Simulation summary

At the PBE+D3(BJ) level, AlBNAs (space group P-6m2) shows a ΔEf of -0.14 eV/atom.

At the MACE-MPA-0+D3(BJ) (machine-learned potential) level, In3AlSb2As2 (space group C2) (-1.6% biaxial strain in the (100) plane) shows an E_strained − E_unstrained of 2.598 meV/atom and an average in-plane normal stress (+ tensile, − compressive) of -0.881 GPa.

According to RPBE, TiCo₂Al (space group P4/mmm) (-1.5% uniaxial deformation along [001]) has a net magnetization of 0.24 Bohr magnetons per atom. Measurements on unstrained TiCo2Al (Fm-3m) find a saturation moment per atom of 0.1875 μB (5 K, SQUID magnetometry).

At the DFT-PBE level, PdAu₃Ag (space group P3m1) shows a mean atomic volume of 19.9 Å3/atom.

According to DFT-PBE, MgSnN2 (space group R3m) (+2% uniaxial strain along [0001]) has an E_strained − E_unstrained of 3.446 meV/atom and a uniaxial normal stress (compression negative) of 3.878 GPa.

According to rigid-ion Morse (force field), Mg3ZnO4 (space group Cmmm) (-2.4% uniaxial strain along [010], other dimensions held) has a lowest q = 0 optical phonon frequency ν_opt (minus sign if imaginary) of 170.3 cm^-1.

At the DFT-PBEsol level, RbNbS₃ (space group Amm2) shows a crystal density of 3.872 g/cc, an average nearest-neighbour interatomic distance of 2.501 Å, an a-axis length of 4.686 Å, a unit cell dimension b of 6.956 Å, a c-axis lattice parameter of 7.223 Å and an average first-shell bond length around the S site of 2.334 Å.

According to MACE-MPA-0 (machine-learned potential), TiAu2 (space group I4/mmm) (+1.6% biaxial strain in the (001) plane) has a lowest q = 0 optical phonon frequency ν_opt (minus sign if imaginary) of 107.1 cm^-1.